[HSE] Ba4CaSe5 (barium calcium selenide) in R-3m, rhombohedral, [0001]–[1-100] shear strain: +2.25%: calculated band gap = 2.64 eV
[HSE] NiPtGeSi in Pmm2, orthorhombic: calculated band gap = 0.00 eV
[HSE03] ZrIrSb (zirconium iridium antimonide) in F-43m, cubic: calculated band gap = 1.93 eV [measured: optical gap = 1.9 eV (diffuse reflectance)]
[r²SCAN] AgMg2GaS4 (silver magnesium gallium sulfide) in I-42m, tetragonal: calculated band gap = 2.62 eV
[HSE06+D3(BJ)] Bi2Se2IBr in Pm, monoclinic: calculated band gap = 1.80 eV
[r²SCAN] Ni-Au compound NiAu in R-3m, rhombohedral: calculated band gap = 0.00 eV
[r²SCAN] Sc3AlN4 (scandium aluminum nitride) in C2/m, monoclinic: calculated band gap = 0.70 eV
[HSE] ScAlO3 (scandium aluminum oxide) in P21/m, monoclinic: calculated band gap = 6.80 eV
[HSE] Ca2LaTaO6 (calcium lanthanum tantalum oxide) in R-3, rhombohedral: calculated band gap = 5.38 eV
[mBEEF] TiAg3Se4 (titanium silver selenide) in P-43m, cubic: calculated band gap = 0.00 eV
[TM] In2AgSbTe2 in I-4m2, tetragonal: calculated band gap = 0.00 eV
[GGA-PBEsol] Ti-Zn compound Ti4Zn3 in P6/mmm, hexagonal: calculated band gap = 0.00 eV
[HSE] Y2In2AlN5 (yttrium indium aluminum nitride) in R-3m, rhombohedral: calculated band gap = 2.48 eV
[evGW@r2SCAN] CaGa2TiO6 (calcium gallium titanium oxide) in R3, rhombohedral: calculated band gap = 6.37 eV
[HSE] Cd2Zn3S5 (cadmium zinc sulfide) in Imm2, orthorhombic: calculated band gap = 2.67 eV
[evGW@r2SCAN] RbK2Cl3 (rubidium potassium chloride) in P-3m1, trigonal: calculated band gap = 8.93 eV
[LDA] GaGeP in P3m1: calculated band gap = 0.80 eV
[HISS] Ni-Ru compound NiRu in Pm-3m, cubic, lattice parameters set to NiMn values: calculated band gap = 0.00 eV
[BLYP] BaPbF6 (barium lead fluoride) in R-3, rhombohedral, [1-100]–[0001] shear strain: +4.5%: calculated band gap = 3.42 eV
[HSE] Au-Zn compound AuZn2 in C2/m, monoclinic: calculated band gap = 0.00 eV
[PBEsol+SOC] Ru-Ti-Al compound RuTiAl in I4mm, tetragonal, [110]–[001] shear strain: +2.25%: calculated band gap = 0.00 eV
[evGW0@r2SCAN] ScAl4Sb5 (scandium aluminum antimonide) in I-4, tetragonal: calculated band gap = 1.94 eV
[HSEsol] Ba-Cu compound BaCu2 in P6/mmm, hexagonal: calculated band gap = 0.00 eV
[HSEsol] Mg-Pd-Zn compound MgPd2Zn3 in P6/mmm, hexagonal: calculated band gap = 0.00 eV
[r2SCANh] ScInN2 (scandium indium nitride) in P3m1, trigonal: calculated band gap = 2.40 eV
[HSE] La4N2S3 in C2/c, monoclinic, under uniaxial strain of +3% in the [010] direction: calculated band gap = 2.59 eV
[r²SCAN] GaIn3P3As in Cm, monoclinic, (001)-plane biaxial strain: +1.2%: calculated band gap = 0.67 eV
[HSE] cubic antiperovskite SnCa3O: calculated band gap = 0.43 eV
[BEEF-vdW] Na2BrI in R-3m, rhombohedral: calculated band gap = 3.38 eV
[vdW-DF3-opt2] ZrAgAu4 in F-43m, on the lattice of ZrAgCu4: calculated band gap = 0.00 eV
[HSE] NbLi3S3Te in R3m, rhombohedral, (0001)-plane biaxial strain: +1%: calculated band gap = 3.11 eV
[vdW-DF2] Sc-Ni-Al compound Sc2NiAl in P4/mmm, tetragonal: calculated band gap = 0.00 eV